According to DFT (r2SCAN), orthorhombic SrGeOS2 in No. 19 has a volume of 23.2 Å³/atom. According to r²SCAN+rVV10, monoclinic C14H19NO in No. 7 has a volume of 8.2 Å³/atom. According to DFT (r2SCAN), orthorhombic CaYbZn4 in No. 44 has a volume of 20.1 Å³/atom. At the DFT (r2SCAN) level, tetragonal TiPt12Sn3 in No. 123 shows a volume of 16.0 Å³/atom. According to DFT (r2SCAN), Y6Al2Bi in Immm has a volume of 28.8 Å³/atom. At the DFT (r2SCAN) level, tetragonal CoRh3Al4 in No. 123 shows a volume of 12.8 Å³/atom. According to DFT (r2SCAN), monoclinic Sc2HfZrP4 in No. 10 has a volume of 18.4 Å³/atom. According to DFT (r2SCAN), orthorhombic CrAl6 in No. 63 has a volume of 15.7 Å³/atom. According to DFT (r2SCAN), IrS2 in C2/m has a volume of 16.6 Å³/atom. Measurements on IrS2 (Pnma) find a volume of 16.54 Å³/atom (diffraction). At the DFT (r2SCAN) level, Sr5Pa5O18 in P-1 shows a volume of 15.7 Å³/atom. According to DFT (r2SCAN), SrRh2P4 in I4/mmm has a volume of 18.4 Å³/atom. At the r²SCAN+U level, monoclinic TlCuOsO5 in No. 15 shows a volume of 13.7 Å³/atom. At the DFT (r2SCAN) level, ErWC2 in Pnma shows a volume of 12.7 Å³/atom. According to DFT (r2SCAN), tetragonal Ag4Sn in No. 87 has a volume of 18.5 Å³/atom. According to DFT (r2SCAN), Na2PuO3 in C2/c has a volume of 14.0 Å³/atom. According to DFT (r2SCAN), monoclinic SrAg2TeO6 in No. 14 has a volume of 13.6 Å³/atom. According to DFT (r2SCAN), monoclinic Ta5Nb2W5 in No. 12 has a volume of 17.0 Å³/atom. At the DFT (r2SCAN) level, tetragonal K4PuF10 in No. 87 shows a volume of 17.3 Å³/atom. According to r²SCAN+rVV10, triclinic C28H26N4O4 in No. 2 has a volume of 9.5 Å³/atom. At the DFT (r2SCAN) level, monoclinic ZnAt2O6 in No. 4 shows a volume of 14.2 Å³/atom. At the DFT (r2SCAN) level, monoclinic Ba3Rh2Sn4 in No. 12 shows a volume of 30.1 Å³/atom. According to DFT (r2SCAN), monoclinic Mg3Pt4Si2 in No. 12 has a volume of 16.1 Å³/atom. According to DFT (r2SCAN), orthorhombic Mg2In in No. 62 has a volume of 22.5 Å³/atom. According to DFT (r2SCAN), Ba2Sr3Mg4 in P-3m1 has a volume of 41.5 Å³/atom. According to r²SCAN+U, trigonal AgCoInF6 in No. 163 has a volume of 14.7 Å³/atom. At the DFT (r2SCAN) level, monoclinic BaPt2SnSb in No. 11 shows a volume of 24.4 Å³/atom. At the DFT (r2SCAN) level, orthorhombic SrLaGa3 in No. 63 shows a volume of 26.7 Å³/atom. At the DFT (r2SCAN) level, triclinic LaMnN2 in No. 1 shows a volume of 14.9 Å³/atom. At the DFT (r2SCAN) level, tetragonal ordered NiTe0.5S0.5 in No. 122 shows a volume of 18.0 Å³/atom. According to r²SCAN+rVV10, monoclinic SrMg2Bi2 in No. 12 has a volume of 31.5 Å³/atom. According to DFT (r2SCAN), tetragonal BaMgGa in No. 129 has a volume of 30.6 Å³/atom. According to r²SCAN+U, rhombohedral CsFe(SeO3)(SeO4) in No. 155 has a volume of 17.2 Å³/atom.